Calculated properties

When Li2PbF6 in P-31m, No. 162 is calculated with r2SCAN+rVV10, the crystal density is 5.60 g/cc, the signed distance to the hull of all other phases (positive above) is -79 meV per atom and the cohesive energy per atom is 3.97 eV per atom. In the lab, TbTe (Fm-3m) shows a volume of 28.89 Å³/atom (diffraction). When NaCl-type TbTe is calculated with PBE, the volume per atom is 29.5 Å³/atom. We ran PBE on CuSe2S7 in C2, No. 5 (no spin) and found that its crystal density is 2.08 g/cc and its cohesive energy per atom is 2.99 eV per atom. We ran r2SCAN on cubic RbCdF3 in Pm-3m, No. 221 and found that its volume per atom is 17.2 Å³/atom. We ran PBE on Cr3CN2 in R-3m, No. 166 and found that its volume per atom is 8.1 Å³/atom. We ran r2SCAN+U on NaCaCuFeO4 in Pmmm, No. 47 and found that its E_form is -1.78 eV per atom. When EuOCl (P4/nmm) is measured, the volume is 17.54 Å³/atom (diffraction). When EuOCl in Pmmn is calculated with PBE, the volume per atom is 25.7 Å³/atom. When CrAsS4 in P2/m, No. 10 is calculated with PBE, the E_form is -0.31 eV per atom. When LiZnAlF6 in P-31c, No. 163 is calculated with PBE, the volume per atom is 10.5 Å³/atom. In the lab, Bi2S3 (Pnma) shows a formation enthalpy of -143.1 kJ/mol (orthorhombic, 298 K). When bismuthinite (Bi2S3) in Pnma is calculated with PBE, the E_form is -0.36 eV per atom. We ran r2SCAN+rVV10 on Cs2PdSe4 in I-42d, No. 122 and found that its E_form is -0.69 eV per atom. When Pb3Cd4Te2I10 in P-3m1, No. 164 is calculated with r2SCAN+rVV10, the crystal density is 6.19 g/cc, the signed distance to the hull of all other phases (positive above) is 31 meV per atom and the cohesive energy per atom is 2.45 eV per atom. When KAgO in P63/mmc is calculated with r2SCAN, the E_form is -0.59 eV per atom. When Zr2Ti3Si4 in P41212, No. 92 is calculated with r2SCAN, the crystal density is 4.99 g/cc, the signed distance to the hull of all other phases (positive above) is -79 meV per atom, the cohesive energy per atom is 5.86 eV per atom and the Fermi-level density of states is 0.58 per eV per atom. We ran DD-r2SCANH with spin-orbit coupling on NaLaS2 in R-3m, No. 166 and found that its theoretical Eg is 4.03 eV. We ran r2SCAN+U+rVV10 on Be2MnO3 in Cmc21, No. 36 and found that its volume per atom is 8.5 Å³/atom.